Computed values

With HSE06 hybrid DFT, we obtain for In3AlNSb3 in Amm2 a formation energy of 0.05 eV per atom.
Calculations on SrScSb in P4/nmm, tetragonal with r2SCAN meta-GGA yield a formation energy of -0.93 eV per atom.
With LAK, we obtain for CsRb2K3TeS2Se3 in P1, triclinic (remark: doubtful: it includes the strain energy of another functional's geometry) a formation energy of -1.10 eV per atom.
Calculations on chalcopyrite LiInS2 in I-42d with HSE06 hybrid DFT yield a formation energy of -1.08 eV per atom.
With AM05, we obtain for In4BP5 in R3m, rhombohedral (remark: doubtful: it includes the strain energy of another functional's geometry) a formation energy of 0.01 eV per atom.
With MS-B86bl, we obtain for LuB2C2 in P4/mbm, tetragonal a formation energy of -0.42 eV per atom.
With r2SCAN meta-GGA, we obtain for chalcopyrite AgAlSe2 a formation energy of -0.74 eV per atom.
With TM, we obtain for RbCdIrBr6 in P312, trigonal a formation energy of -0.97 eV per atom.
With DFT (PBEsol), we obtain for WMn2Pt in P4/mmm, tetragonal a formation energy of -0.14 eV per atom.
With SevenNet-l3i5 (machine-learned potential), we obtain for MgCa4O5 in I4/m, tetragonal a formation energy of -2.85 eV per atom.
Calculations on ordered K2Si0.5Ge0.5Sb2 in I222, orthorhombic with HSE06 hybrid DFT yield a formation energy of -0.35 eV per atom.
With HSE06 hybrid DFT, we obtain for RbLiBr2 in R-3m a formation energy of -1.74 eV per atom.
With WC, we obtain for ordered CdPbS0.5SeTe0.5 in Amm2, orthorhombic (remark: doubtful: it includes the strain energy of another functional's geometry) a formation energy of -0.33 eV per atom.
With SevenNet-l3i5+D3(BJ) (machine-learned potential), we obtain for RbLiZn3O4 in Cm a formation energy of -1.54 eV per atom.
Calculations on CaWO4 in I41/a with r²SCAN-L yield a formation energy of -2.80 eV per atom. Experiment gives it a formation enthalpy of -1645 kJ/mol (298 K, Barin's thermochemical tables).
With rVV10, we obtain for ordered TiS0.5Se1.5 in P-1, triclinic a formation energy of -1.16 eV per atom.